ScAl(BO3)2 (R-3) by DFT-r2SCAN -> κ_L along a at room temperature (BTE, r2SCAN) 22.80 W m⁻¹ K⁻¹, lattice thermal conductivity along the b axis at room temperature (BTE, r2SCAN) 22.80 W m⁻¹ K⁻¹, lattice thermal conductivity κ_L in the c direction at room temperature from the phonon BTE with the r2SCAN functional 19.77 W m⁻¹ K⁻¹, Λ_50 at room temperature (phonon BTE, r2SCAN) 44.8 nm, mean κ_lat at room temperature with no phonon–isotope scattering (r2SCAN phonon BTE) 21.98 W m⁻¹ K⁻¹, r2SCAN BTE 4ph share of heat-carrying phonon scattering at room temperature 3.1 %
Cs2MgS2 (Ibam), (010) surface by DFT-r2SCAN -> E_surf 0.17 J/m2
Y8InSe4 (I4/m) by DFT-r2SCAN -> enthalpy of formation -1.27 eV/atom
Cu8In(301) surface (I4/mmm) by DFT-r2SCAN -> electron work function 4.72 eV
Fe3Ga4 (C2/m), species: O2 by DFT-r2SCAN -> exothermicity of the O2 uptake reaction 6.89 eV per molecule, first-step O2 uptake by mass 10.8 %
ferric vanadate-I by Boltzmann equation in r²SCAN+U (remark: without scattering by spins) -> lattice thermal conductivity anisotropy κ_max/κ_min at room temperature (r2SCAN+U, BTE) 1.16, smallest principal value of the r2SCAN+U lattice thermal conductivity tensor at room temperature 3.21 W m⁻¹ K⁻¹, directionally averaged κ_L at room temperature (BTE, r2SCAN+U) 3.47 W m⁻¹ K⁻¹
TiNbTc2 (Fm-3m) by DFT-r2SCAN -> line resistivity at 8 nm linewidth and 300 K (square cross-section, r2SCAN with any spin-orbit coupling correction) 19.8 μΩ-cm, Drude momentum relaxation time of electrons at room temperature in r2SCAN, with any spin-orbit coupling correction included 11.2 fs, electron-phonon resistivity at 77 K in the Ziman approximation 1.04 μΩ-cm, Drude plasma frequency from r2SCAN, SOC-corrected where applicable 6.59 eV, phonon-limited TCR at room temperature (r2SCAN, including any SOC correction) 0.385 % per K, ratio of worst-direction to best-direction resistivity in r2SCAN, after any SOC correction 1.00
K2CuP (Cmcm) by r²SCAN+rVV10 -> theoretical E_g 1.29 eV
tetragonal thallium indium diselenide by DFT-r2SCAN -> bulk modulus 28 GPa
BaCdGeSe4 (Ama2) by r²SCAN+rVV10 -> bulk modulus 33 GPa
Li2BaMg2Ge2 (R-3m) by r²SCAN+rVV10 -> density 3.63 g/cm³, energy relative to the most stable decomposition products -6 meV atom⁻¹, atomisation energy per atom 2.97 eV/atom, density of states at the Fermi level 0.06 per eV per atom
Tl2SnAs2S6 (P-3) by HSE06 with spin-orbit coupling where it matters, at 300 K -> HSE06 hole DOS mass 2.93 m0, m*_DOS,e (HSE06) 0.37 m0
GeNbTe6 (Pm) by r²SCAN+rVV10 -> net magnetization 0.00 μB/atom
K2ZnTe2 (Ibam) by DFT-HSE06 -> theoretical lowest direct bandgap 2.95 eV, density 3.65 g/cm³, energy relative to the most stable decomposition products -44 meV atom⁻¹; vs expt.: band gap = 3.0 eV (powder, optical)
HfWSi (P-62m) by DFT-r2SCAN -> net magnetization 0.00 μB/atom
Ni3GeS (Pmc21) by r²SCAN+rVV10 -> shear modulus 43 GPa, elastic modulus 117 GPa
Nb4Ru (C2/m) by DFT-r2SCAN -> density 9.23 g/cm³, energy relative to the most stable decomposition products 59 meV atom⁻¹, atomisation energy per atom 6.55 eV/atom, density of states at the Fermi level 0.71 per eV per atom
Mo3Pd2N (P4132) by DFT-r2SCAN -> density 10.76 g/cm³, energy relative to the most stable decomposition products -17 meV atom⁻¹, atomisation energy per atom 5.22 eV/atom, density of states at the Fermi level 0.27 per eV per atom
BaZn2Sn2 (P4/nmm) by the Boltzmann equation for a metal (on r²SCAN's electron-phonon coupling, with PBEsol's spin-orbit correction) -> electron mean free path λ at room temperature (r2SCAN, with any SOC correction) 10.1 nm, phonon-limited electrical resistivity at room temperature (r2SCAN, including any spin-orbit correction) 24.21 μΩ-cm, line resistivity at 8 nm linewidth and 300 K (square cross-section, r2SCAN with any spin-orbit coupling correction) 40.6 μΩ-cm, Drude momentum relaxation time of electrons at room temperature in r2SCAN, with any spin-orbit coupling correction included 10.1 fs, ratio of the largest to the smallest principal resistivity 9.80, phonon-limited electrical resistivity at room temperature in the lowest-resistivity direction 16.96 μΩ-cm
Mg6Se5S (P31m) by DFT-r2SCAN -> enthalpy of formation -1.50 eV/atom
ScHf (P-6m2) by linear response in r²SCAN -> λ_ep 0.60
Li4CrCl6F (R3) by r²SCAN+U -> enthalpy of formation -1.99 eV/atom
Co3B (I-4) by DFT-r2SCAN -> density 8.49 g/cm³, energy relative to the most stable decomposition products 38 meV atom⁻¹, atomisation energy per atom 5.20 eV/atom, density of states at the Fermi level 0.72 per eV per atom; vs expt.: Co3B (Pnma): density = 8.131 g/cm³ (X-ray)
Rb2InTe2 (P21/c) by r²SCAN+rVV10 -> theoretical lowest direct bandgap 2.07 eV
TbMn4Si2 (P42/mnm) by DFT-r2SCAN (remark: 4f moments left out) -> net magnetization 0.00 μB/atom
Ni2Rh (Immm), (001) surface by DFT-r2SCAN -> E_surf 2.30 J/m2
CaLaCrTiO6 (Pc) by r²SCAN+U -> bulk modulus 191 GPa
Tl2P2S6 (Immm) by DFT-HSE06 -> theoretical lowest direct bandgap 2.66 eV
Pb2SeS (R-3m) by r²SCAN's bands fitted to HSE06's (with spin-orbit coupling) -> HSE06+SOC band gap of the bands used 0.30 eV
SiTe (silicon monotelluride) (Cmc21) by r²SCAN+rVV10 -> theoretical volume deformation potential a_V of the bandgap -1.08 eV, pressure derivative of the band gap 47.2 meV per GPa, theoretical hydrostatic deformation potential of the lowest direct gap (dE_g^dir/dlnV) -1.80 eV
Rh2Pt7 (P-31m) by r²SCAN+rVV10 -> average volume per atom 14.9 Å^3/atom
beta-germanium nitride (P63/m) by r²SCAN+rVV10 -> bulk modulus 202 GPa; vs expt.: bulk modulus = 218 GPa (β)